WMo (Ama2) by SevenNet-l3i5 (machine-learned potential) => formation energy -0.05 eV per atom
Co5Ni3Si2Ge2 (Pmm2) by AM05 (remark: doubtful: it includes the strain energy of another functional's geometry) => formation energy -0.39 eV per atom
Sc2SeTe2 (R3m) by r2SCAN0 => calculated smallest direct gap 2.846 eV
ZrSiO4 (F-43m), -0.5% biaxial strain parallel to (110) by DFT-r2SCAN => volume 23.2 Å³ per atom; vs measured: unstrained ZrSiO4 (I41/amd): volume 10.86 Å³/atom (diffraction)
ordered CuIn0.25Ga0.75O2 (P-3m1), +1% biaxial strain parallel to (10-10) by DFT-PBEsol => volume 11.7 Å³ per atom
ScGe2SbTe5 (P3m1), +0.5% biaxial strain in the (0001) plane by rev-vdW-DF2 => calculated smallest direct gap 0.378 eV
Li2ScAsS4 (C2/m) by MACE-MPA-0 (machine-learned potential) (remark: without LO-TO splitting) => highest zone-center phonon 322 cm⁻¹
NaBr (Fm-3m), on the lattice of AgBr by optB88-vdW => elastic constant C44 10.36 GPa, Poisson's ratio (Hill average) 0.285, longitudinal speed of sound in a polycrystal 3.888 km/s, transverse speed of sound in a polycrystal 2.133 km/s, elastic Debye temperature 242.9 K; vs measured: unstrained NaBr (Fm-3m): Poisson's ratio 0.25 (polycrystal, 298 K), longitudinal speed of sound 3.284 km/s (298 K), transverse speed of sound 1.885 km/s (298 K); unstrained NaBr (NaCl structure, Fm-3m): Debye temperature 224 K (from elastic constants, near 0 K); unstrained NaBr (cubic, Fm-3m): C44 9.98 GPa (single crystal, 300 K)
ordered GaP0.75As0.25 (P-4m2) by GFN1-xTB (tight binding) => volume 22.9 Å³ per atom
Lu2CoC4 (Ibam) by DFT-PBE => magnetic moment 0.07 μB per atom
cubic double perovskite Ba2YBiO6, under 2.5 GPa by DFT (LDA) => calculated band gap 2.65 eV
rhombohedral InSe, +0.8% strain applied along the [11-20] axis by PBE+D3(BJ) => energy relative to the unstrained cell 0.305 meV/atom, uniaxial stress, positive in tension 0.414 GPa
tetragonal BiOCl (P4/nmm), -1% uniaxial strain along [001] by PBE+D3(BJ) => static dielectric constant 40.0
MoO2, sheet by DFT-PBE => calculated smallest direct gap 1.842 eV
Cu3PSb (P-6m2), under 15 GPa by revPBE+D3(BJ) => density of states within about 0.2 eV of the Fermi level 0.615 states/eV per atom
In7Bi (P-6m2) by TPSS => calculated band gap 0.00 eV
Ta3VO8 (P2/m) by DFT-PBE => density of states within about 0.4 eV of the Fermi level 0.432 states/eV per atom, spin polarisation near the Fermi level 34.31 %, largest spin moment on one atom 2.022 μB
wurtzite ZnS (P63mc), -1.2% uniaxial strain along [11-20] by DFT-PBEsol => lattice constant a 3.786 Å, lattice constant c 6.225 Å, density 4.224 g/cm³, mean distance to the nearest neighbour 2.314 Å, shortest distance from S to its first shell of neighbours 2.314 Å, longest distance from S to its first shell of neighbours 2.322 Å; vs measured: unstrained ZnS (wurtzite 2H, P63mc): density 4.09 g/cm³ (X-ray density); unstrained ZnS (wurtzite, P63mc): a = 3.84, c = 6.28 Å
MgMo4Al (C2/m), -1.2% biaxial strain in the (001) plane by PBE+SOC => density of states within about 0.2 eV of the Fermi level 0.789 states/eV per atom
MoCrSe6 (Pm), under 3 GPa by rVV10 => density of states within about 0.2 eV of the Fermi level 0.340 states/eV per atom
Te2MoS9 (Cmmm) by DFT-PBE => volume 28.6 Å³ per atom
CdSeMoO6, two-dimensional crystal, under an in-plane biaxial strain of -3% by PET-MAD-S 1.6 (machine-learned potential) => energy relative to the unstrained cell 11.61 meV/atom, mean in-plane stress, positive in tension -4.427 N/m
LaAg2 (Imma), +1% biaxial strain in the (010) plane by MACE-MPA-0 (machine-learned potential) => energy relative to the unstrained cell 1.473 meV/atom, mean in-plane stress, positive in tension 0.935 GPa
ordered SnSi1.5Ge0.5C2 (P3m1), -1.5% biaxial strain parallel to (0001) by rev-vdW-DF2 => strain normal to the (0001) plane 0.233 %